Simulation summary

Formula & Symmetry & System & Theory & Remark & Result & expt. \\
\hline
SrSnHfZrO6 & R3m & - & DFT-PBE & - & softest optical mode frequency at q = 0 (negative if unstable) -107.6 cm-1 & - \\
Sc2S3 & C2/m & +1% uniaxial strain along [010] & PBE0 & - & theoretical band gap 2.65 eV & unstrained Sc2S3 (Fddd): band gap 2.8 eV \\
Ag1 Zr1 & R$\bar{3}$m, rhombohedral & - & DFT (LDA) & - & electronic DOS in a window of about ±0.2 eV centered on the Fermi energy 0.999 states/eV per atom; avg. Fermi velocity v$_{F}$ 3.875 10⁵ m/s; energy relative to the P4/nmm phase 207.7 meV atom⁻¹ & - \\
N2 V1 Zr1 & Pmmm, orthorhombic & - & SevenNet-0 (machine-learned potential) & - & shear modulus (VRH average) 71.44 GPa; Young's modulus E in the Hill approximation 198.9 GPa; Hill-averaged Poisson ratio 0.392; speed of sound (longitudinal, polycrystalline) 7.851 km s⁻¹; polycrystalline shear wave velocity 3.307 km s⁻¹; Debye temperature from elastic constants 503.5 K & - \\
In1 S2 Ta1 & P6$_{3}$/mmc, hexagonal & - & DFT-PBEsol & - & electronic DOS in a window of about ±0.2 eV centered on the Fermi energy 0.346 states/eV per atom & - \\
O2 Ti1 & P4$_{1}$2$_{1}$2, tetragonal & 4.5 GPa & DFT-PBE & - & softest optical mode frequency at q = 0 (negative if unstable) 48.70 cm-1; ⟨ε$_{∞}$⟩ 4.183; polarization-averaged long-wavelength refractive index 2.045; Δn (n$_{e}$ − n$_{o}$) -0.052 & O2 Ti1 (anatase, I41/amd) at ambient pressure: refractive index 2.45; O2 Ti1 (phase not stated) at ambient pressure: size of the birefringence 0.287 (single crystal); O2 Ti1 (rutile, P42/mnm) at ambient pressure: electronic permittivity 7.3 (square of refractive index) \\
Pb1 S2 Se2 Sn3 & - & isolated sheet & DFT-PBEsol & doubtful & ionization potential (IP) 4.45 eV & - \\
Ge4 S1 Se2 Te1 & Pm, monoclinic & ε_[010] = -0.5%, uniaxial & DFT (LDA) & - & m$_{h}$* (harmonic average over directions) 0.939 m_e & - \\
La5 O9 Y1 & P3m1, trigonal & - & DFT-PBEsol & - & a 3.865 Å; c-axis length 17.97 Å; volumetric mass density 6.624 g/cm^3; ⟨d$_{NN}$⟩ 2.376 Å & - \\
Ga1 Sn1 Sr1 & P6$_{3}$/mmc, hexagonal & - & DFT-PBEsol & - & average volume per atom 27.5 Å³/atom & volume 27.91 Å³/atom (diffraction) \\
Co3 Ge1 Pd1 Si3 & Pm, monoclinic & - & DFT-PBE & - & electronic DOS in a window of about ±0.2 eV centered on the Fermi energy 0.345 states/eV per atom & - \\
Au4 Co1 In2 Sn1 & Pmm2, orthorhombic & - & DFT-PBEsol & - & net magnetic moment μ 0.23 μ_B/atom & - \\
Mo1 Ta1 W2 & P2/m, monoclinic & ε_[010] = +1%, uniaxial & DFT-PBEsol & - & electronic DOS in a window of about ±0.2 eV centered on the Fermi energy 0.378 states/eV per atom; avg. Fermi velocity v$_{F}$ 7.716 10⁵ m/s; strain energy E$_{s}$ 1.338 meV atom⁻¹; uniaxial stress σ (positive in tension) 3.081 GPa & - \\
Sc5Al2As7 & C2/m & - & SevenNet-l3i5 (machine-learned potential) & without LO-TO splitting & maximum zone-center phonon frequency (no LO-TO splitting) 237 cm-1 & - \\
Ge1 Ni3 Pd1 Si3 & Pm, monoclinic & - & PW91 & doubtful: it includes the strain energy of another functional's geometry & enthalpy of formation -0.42 eV/atom & - \\
Al2 I1 P1 & P$\bar{6}$m2, hexagonal & - & DFT (LDA) & - & electronic DOS in a window of about ±0.2 eV centered on the Fermi energy 0.363 states/eV per atom & - \\